First-principles data

According to PBEsol, Pb2AcNaS4(1 0 0) surface in #139 (14.8 Å slab) has a computed minimum direct band gap of 1.001 eV. According to HISS, ordered In0.6Ga0.4P0.8Sb0.2 in #8 has a computed minimum direct band gap of 1.424 eV and a hole effective mass (harmonic mean over directions) of 0.198 m₀. At the AM05 level, SnCs2Br4I2(1 0 0) surface in #139 (15.9 Å slab) shows a computed minimum direct band gap of 1.107 eV. Experimentally, SnCs2Br4I2 (alloy, Fm-3m) has an optical gap of 1.63 eV (film, UV-vis-NIR absorption edge). According to HSE06, the (110) surface of AgBSe2 in I-42d (10.0 Å film) has a computed minimum direct band gap of 2.562 eV. According to LDA, scheelite-type BaMoO4 in I41/a has a computed minimum direct band gap of 4.084 eV. Measurements on BaMoO4 (I41/a) find an optical gap of 4.5 eV (scheelite, powder, ball-milled 5 h at 500 rpm, crystallite size 24 nm, UV-Vis absorption). At the HSE03 level, ordered Ga0.4Al0.6P(1 0 0) surface in #5 (8.6 Å slab) shows a computed minimum direct band gap of 1.334 eV. At the HSE06 level, ordered AlP0.5As0.25Sb0.25(11-20) surface in #156 (4.0 Å slab) shows a computed minimum direct band gap of 2.729 eV. According to HSE06, the (010) surface of Y2Se2Te in Immm (8.4 Å film) has a computed minimum direct band gap of 2.547 eV. According to HSE06+D3, a two-dimensional (2D) nanosheet of ordered WS1.5Te0.5 in #10 (2 monolayers) has a computed minimum direct band gap of 1.929 eV. At the HSE06+D3(BJ) level, a two-dimensional (2D) nanosheet of AsP in #11 (thickness 1 layer) shows a computed minimum direct band gap of 2.426 eV. Experimentally, bulk AsP (alloy, Cmce) has a band gap of 0.23 eV (FTIR absorption). At the HSE06@PBE level, orthorhombic KCNS(0 1 0) surface (9.9 Å slab) shows a computed minimum direct band gap of 5.338 eV. At the PBEsol level, the (11-20) surface of RaPbTeO6 in P312 (11.0 Å film) (remark: doubtful: the cell isn't fully relaxed) shows a computed minimum direct band gap of 1.449 eV. At the SCAN+rVV10 level, MgPbSnS3 in P3m1 shows a computed minimum direct band gap of 0.707 eV. At the PBEsol level, SnAgBaNaSe4(1 0 0) surface in #82 (11.1 Å slab) shows a computed minimum direct band gap of 1.310 eV. At the N12 level, ordered Rb0.2Na0.8I(1 1 0) surface in #12 (8.8 Å slab) shows a computed minimum direct band gap of 3.391 eV. At the HSEsol level, the (100) surface of Na2CdSiSe4 in I-4 (10.0 Å film) shows a computed minimum direct band gap of 2.878 eV.